Simulation summary

In experiments on AgGaS2 (I-42d), the bulk modulus is 60 GPa (give or take 8, by high-pressure x-ray diffraction). Calculations on tetragonal AgGaS2 with r²SCAN yield a bulk modulus K of 70 GPa.

With HSE, we obtain for Ag5Sn (C2) a bulk modulus K of 83 GPa.

Calculations on TaTiSi (I4/mmm, No. 139) with HISS yield a bulk modulus K of 199 GPa.

With SevenNet-l3i5 (machine-learned potential), we obtain for Ca2In2I3Cl3 (Cm, No. 8) a bulk modulus K of 11 GPa.

With GGA-PBEsol, we obtain for Mn6SSe2Te3 (Pm, No. 6) (remark: not the ground state) a bulk modulus K of 33 GPa.

With SevenNet-l3i5 (machine-learned potential), we obtain for La2AgIn3 (Cm, No. 8) a bulk modulus K of 47 GPa.

Calculations on chalcopyrite LiGaSe2 with SevenNet-l3i5+D3(BJ) (machine-learned potential) yield a bulk modulus K of 39 GPa.

Calculations on Ga4As2BiP (I-4, No. 82) with GGA-PBEsol yield a bulk modulus K of 63 GPa.

With PET-OMAD-S+D3(BJ) (machine-learned potential), we obtain for Ag2Hg2P2Se3S5 (P1, No. 1) a bulk modulus K of 45 GPa.

Calculations on MoAlB4 (Immm, No. 71) with PET-OMat-S (machine-learned potential) yield a bulk modulus K of 238 GPa.

With PET-OMat-S (machine-learned potential), we obtain for ordered Ta2.5Nb0.5C2 (P4/m, No. 83) a bulk modulus K of 266 GPa.

With GGA-PBEsol, we obtain for Hf3TiO8 (P-43m) a bulk modulus K of 241 GPa.

Calculations on IrCu2Al4 (Cmmm, No. 65) with LDA yield a bulk modulus K of 155 GPa.

With GGA-PBEsol, we obtain for KAuP2 (Cm) a bulk modulus K of 32 GPa.

Calculations on KBiF4 (I41/amd, No. 141) with HSE12s yield a bulk modulus K of 67 GPa.

Calculations on LaLuO3 (Pmn21, No. 31) with GGA-PBEsol yield a bulk modulus K of 135 GPa.

Calculations on ZrNi2Cu3 (P6/mmm, No. 191) with GGA-PBEsol yield a bulk modulus K of 176 GPa.

With MACE-MPA-0 (machine-learned potential), we obtain for ZrTi3Mo6Cr2 (R3m, No. 160) a bulk modulus K of 180 GPa.

With GGA-PBEsol, we obtain for Y2HfTi3Ir4 (C222, No. 21) a bulk modulus K of 155 GPa.

Calculations on Au4SnIn (Cmmm, No. 65) with PET-OMat-S (machine-learned potential) yield a bulk modulus K of 81 GPa.

Calculations on In4AlGaN6 (Pm, No. 6) with GFN1-xTB (tight binding) yield a bulk modulus K of 83 GPa.

With GGA-PBEsol, we obtain for Ba5SrZrO8 (Immm, No. 71) a bulk modulus K of 83 GPa.

Calculations on Ba2LiAuO4 (P4/mmm) with HSE yield a bulk modulus K of 85 GPa.

Calculations on Sc4AsSbBi2 (P2/m, No. 10) with PET-MAD-S 1.6 (machine-learned potential) yield a bulk modulus K of 64 GPa.

With GGA-PBEsol, we obtain for Y2ZrP3 (I4/mmm, No. 139) a bulk modulus K of 108 GPa.

With SevenNet-l3i5 (machine-learned potential), we obtain for Al7P6Sb (R3m, No. 160) a bulk modulus K of 74 GPa.

Calculations on YSc2InN4 (P4/mmm, No. 123) with MACE-MPA-0 (machine-learned potential) yield a bulk modulus K of 179 GPa.

With GGA-PBEsol, we obtain for Sr2AlVO6 (Fm-3m, No. 225) a bulk modulus K of 185 GPa.

With GGA-PBEsol, we obtain for RhCd2 (P4/mmm, No. 123) a bulk modulus K of 103 GPa.

With HSE06+D3(BJ), we obtain for ZrReS4 (Cm, No. 8) a bulk modulus K of 62 GPa.

With GGA-PBEsol, we obtain for Pt3Ag2Cu (P-3m1, No. 164) a bulk modulus K of 208 GPa.

With rVV10, we obtain for BiSbSTeSe (Cm, No. 8) a bulk modulus K of 36 GPa.